First-principles data

copper indium telluride (I-42d), substitutional Tl on the In site (Tl(In)), substituted fraction x = 1/10 | r²SCAN+D3(BJ)-ATM | substitution energy: 0.8 eV
LaScHfPt2 (I-4m2) | DFT-HSE06 | electronic density of states near the Fermi level (within about 0.4 eV): 0.711 states/eV per atom | G_Hill: 27.66 GPa | E_Hill: 76.73 GPa | stiffness matrix element C11: 179.3 GPa | stiffness matrix element C12: 71.70 GPa | stiffness matrix element C13: 90.76 GPa
Ca2MgRh2 (P4/mbm) | r²SCAN+rVV10 | calculated band gap: 0.0 eV
InGa3Se4, substitutional Ge on the Ga site (Ge(Ga)) (site 3 of 3) in a sheet, substituted fraction x = 1/12 | vdW-DF3-opt2 (remark: doubtful: it includes the strain energy of another functional's geometry) | substitution energy: 1.5 eV
Pd3Tl2S2 (R-3m), substitutional Cd on the Tl site (Cd(Tl)) (8-fold site), substituted fraction x = 1/8 | DFT-HSE06 | electronic density of states near the Fermi level (within about 0.4 eV): 0.362 states/eV per atom
Mg2Cd4Se2S3Te (Cm) | PET-OMAD-S (machine-learned potential) | mean atomic volume: 27 Å3/atom
La2AsSe (Pmmn), substitutional Ge on the As site (Ge(As)), substituted fraction x = 1/8 | DFT-PBEsol | substitution energy: 1.4 eV
Ta2NbMo2S10 (Cm), two-dimensional crystal, number of layers: 2 | rVV10 | cleavage energy: 0.5 J m⁻²
VSi2O6 (C2/c) | r²SCAN+rVV10 (remark: doubtful: it includes the strain energy of another functional's geometry) | formation energy: -2.9 eV atom⁻¹
Zr10Si7 (P-31m), substitutional W on the Zr site (W(Zr)) (site 1 of 3), substituted fraction x = 1/30 | rev-vdW-DF2 | electronic density of states near the Fermi level (within about 0.4 eV): 0.552 states/eV per atom
zirconium (Fm-3m) | r²SCAN+SOC | electronic density of states near the Fermi level (within about 0.4 eV): 1.403 states/eV per atom
MgCu2P2O8 (C2), neutral vacant Cu site (Va(Cu)) (site 1 of 2), 52-atom host supercell | DFT-PBEsol (remark: doubtful: two programs disagree under PBEsol) | net spin magnetisation per cell: 5 μ_B
Mg2Y2Cu (Ibam) | DFT-PBEsol (remark: without LO-TO splitting) | ω_max(Γ): 262 cm⁻¹
Ag2ZnGeTe4 (I-42m) | DFT-HSE06 | electronic density of states near the Fermi level (within about 0.4 eV): 0.046 states/eV per atom
Ge8Se2TeS5 (Cm) | evGW@r²SCAN (remark: doubtful) | median optical transition energy: 1.911 eV
ZrSeTe (Cm), two-dimensional crystal, 1-layer slab | HSE06+D3(BJ) | calculated direct gap Eg,dir: 0.301 eV
Cs2SnCl6 (P-3m1), neutral Cl vacancy, 27-atom cell | DFT-r2SCAN | net spin magnetisation per cell: 1 μ_B | highest spin magnetic moment among all atomic sites: 0.241 μ_B
TaNi2 (Fmmm) | DFT-r2SCAN | mean atomic volume: 13 Å3/atom; vs observed: TaNi2 (I4/mmm): volume = 13.11 Å³/atom (diffraction)
NiV2Se4 (C2/m), (010) surface, 6.7 Å film | DFT-PBEsol | workfunction: 5.0 eV
V9Se8 (P1) | DFT-PBEsol | formation energy: -0.7 eV atom⁻¹
TiMo2VS8 (P3m1), substitutional Sc on the Mo site (Sc(Mo)) (site 1 of 2), substituted fraction x = 1/6 | PBEsol+DMFT | largest persistent d-electron local moment in the paramagnet: 0.520 μ_B | largest instantaneous d-shell moment m_inst: 1.826 μ_B
willemite-II silicon nitride, neutral vacant Si site (Va(Si)), 28-atom host supercell | DFT-r2SCAN (remark: doubtful) | highest spin magnetic moment among all atomic sites: 0.519 μ_B
CsMnAs (P4/nmm), Sb substituting for Mn, 1 in 8 | DFT (LDA) | highest spin magnetic moment among all atomic sites: 3.402 μ_B
In3GaNAs3 (P1) | r²SCAN+SOC | electronic density of states near the Fermi level (within about 0.4 eV): 0.080 states/eV per atom
KTi2F7 (Cmmm), neutral F vacancy (site 1 of 3), 30-atom cell | DFT-r2SCAN | average nearest-neighbor outward relaxation at the defect site: 0.060 Å | displacement d_max of the most displaced host atom: 0.162 Å
GaAl5As4Sb2 (P3m1), neutral Sb-on-As antisite defect (Sb(As)) (site 3 of 4), 48-atom cell, μi = μi(pure element) | DFT (LDA) (remark: doubtful: it includes the strain energy of another functional's geometry) | formation enthalpy: 0.6 eV
BaTl2Cr2O8 (R-3m), neutral Tl-on-Cr antisite defect (Tl(Cr)), 26-atom host supercell | DFT-r2SCAN | average nearest-neighbor outward relaxation at the defect site: 0.419 Å | displacement d_max of the most displaced host atom: 0.698 Å
In2Ga3AlAs6 (P2), substitutional Sn on the Ga site (Sn(Ga)) (site 1 of 2), substituted fraction x = 1/6 | DFT-PBEsol (remark: doubtful) | substitution energy: 1.0 eV
InSbSe3, neutral Sb vacancy in a sheet, 35-atom cell, from the pure elements | DFT-r2SCAN | formation enthalpy: 1.7 eV
MnFe (P-6m2), (11-20) face, film 7.3 angstroms in thickness | N12 (remark: doubtful) | net magnetization: 0.6 Bohr magnetons per atom
FeCoPd2AsP (I212121) | OFR2 (remark: doubtful: it includes the strain energy of another functional's geometry) | formation energy: -0.4 eV atom⁻¹
IrCo5Al6 (Cmmm) | DFT-r2SCAN | electronic density of states near the Fermi level (within about 0.4 eV): 0.421 states/eV per atom